DFT results

Crystal, Symmetry, Case, Method, V/N [Å3/atom], experiment
L12 Pt₃V, -, -, r2SCAN, 14.8, volume 14.49 Å³/atom (diffraction)
Rb₄HClBr₂, "P2/m, #10", -, PBEsol, 35.8, -
NaLaOS, "P4/nmm, #129", -, BEEF-vdW, 20.4, -
Cd₂SiS₄, "I4̄2m, #121", +1% uniaxial strain along [100], PBEsol, 24.0, -
Ba2Zn2Sb2O, P63/mmc, -, PBEsol, 25.5, -
Fe2Pd3Zn, P4/mmm, -, r²SCAN+rVV10, 13.6, -
ordered Zn₀.₅Cd₀.₅S₀.₅Se₀.₅, "Cm, #8", -0.5% biaxial strain in the (001) plane, PET-MAD-S 1.6 (machine-learned potential), 23.9, -
Zn₃RuCd₂, "R3̄m, #166", -, r2SCAN, 16.1, -
Mg4ZnO5, Immm, -, rigid-ion Morse (force field), 9.4, -
TiS, P63/mmc, -0.8% biaxial strain in the (10-10) plane, PBEsol, 14.1, unstrained TiS (P63/mmc): volume 15.18 Å³/atom (diffraction)
ordered Sn₀.₂Si₀.₈, "C2/m, #12", -, PBEsol, 22.5, -
Ni₂Ta, "I4/mmm, #139", -, MACE-MPA-0 (machine-learned potential), 13.4, volume 13.23 Å³/atom (diffraction)